First-principles data

optB88-vdW gives La2Pt3Zn3 (Amm2) a density of states within about 0.2 eV of the Fermi level of 0.508 states/eV per atom.
r²SCAN gives CaZnAs (C2/m) a volume of 22.7 Å³ per atom.
GGA-PBEsol gives Lu3PBi2 (P-3m1) (biaxial ε_∥ = -1.5%, (0001) plane) a density of states within about 0.2 eV of the Fermi level of 0.271 states/eV per atom, an energy relative to the unstrained cell of 3.731 meV/atom and a mean in-plane stress, positive in tension of -1.498 GPa.
OFR2 gives HfPd7 (Fm-3m) a density of states within about 0.2 eV of the Fermi level of 0.893 states/eV per atom.
HSEsol gives WMoIr2Ru4 (Amm2) a computed band gap of 0.00 eV.
M06-SX predicts that InBiNb2O8 (I-4) has a computed smallest direct gap of 4.737 eV.
PBEsol+U predicts that Ag2MnSiSe4 (I-4) (keeping the Na2MnSiSe4 lattice) has a net magnetic moment of 0.00 μB per atom.
GGA-PBEsol gives Mg2Pb3SSe4 (R3m) a computed smallest direct gap of 1.025 eV.
GGA-PBEsol predicts that AgH2OCl (Pmma) (remark: doubtful) has a hole mass (harmonic mean over directions) of 0.972 m_e.
DSH gives vacancy-ordered double perovskite caesium hexachloroplatinate (uniaxial [110] strain of +1.6%) a computed band gap of 5.13 eV. As measured, unstrained Cs2PtCl6 (Fm-3m) has an optical gap of 2.16 eV (powder).
PET-OMat-S (machine-learned potential) predicts that Pb4MgS2Se3 (R-3m) has a volume of 27.0 Å³ per atom.
r²SCAN gives In2HfSiO7 (Cm) (uniaxial [001] strain of +1.6%) an energy relative to the unstrained cell of 1.072 meV/atom and a uniaxial stress, positive in tension of 1.753 GPa.
HSE predicts that Pt3Al5 (Cmmm) (keeping the Pt3Cu5 lattice) has a density of states within about 0.2 eV of the Fermi level of 0.182 states/eV per atom.
GGA-PBEsol gives Hf6MnAsP (P-6) (spins alternating (0001) planes) a volume of 17.8 Å³ per atom.
r²SCAN gives Li2MnSiSe4 (I-42m) (biaxial ε_∥ = +1.5%, (001) plane) a mean electron effective mass of 1.50 electron masses.
GGA-PBEsol predicts that zircon-type LuCrO4 (FM ordering) has a density of states within about 0.4 eV of the Fermi level of 0.407 states/eV per atom, a spin polarisation near the Fermi level of 92.69 % and a largest spin moment on one atom of 0.905 μB.
r²SCAN gives SrAg2SeTe (P3m1) a volume of 27.1 Å³ per atom.
r²SCAN gives LaCoAs (I41md) (remark: doubtful: a missing or small moment may come from starting with too little spin, or none) a density of 7.433 g/cm³, a mean distance to the nearest neighbour of 2.601 Å, a lattice constant a of 4.161 Å, a lattice constant c of 14.08 Å and a mean distance from the Co site to its 3 nearest neighbours of 2.375 Å.
r²SCAN predicts that Fe6SnSi (P4/mmm) (+3.6% uniaxial strain along [110]) has a net magnetic moment of 1.72 μB per atom.
HSEsol gives CsRb2BiO4 (I-42m) a computed smallest direct gap of 3.535 eV.
r²SCAN predicts that Zr3Bi2Sn (Cmcm) has a formation energy of -0.44 eV per atom.
GGA-PBEsol predicts that barium hafnium sulfide (R-3) has a formation energy of -1.84 eV per atom.
OFR2 gives Co2AuSn4 (R-3m) a density of states within about 0.2 eV of the Fermi level of 0.516 states/eV per atom.
GGA-PBEsol gives Ga3Al5P7As (R3m) (biaxial ε_∥ = +0.75%, (0001) plane) a mean electron effective mass of 0.36 electron masses.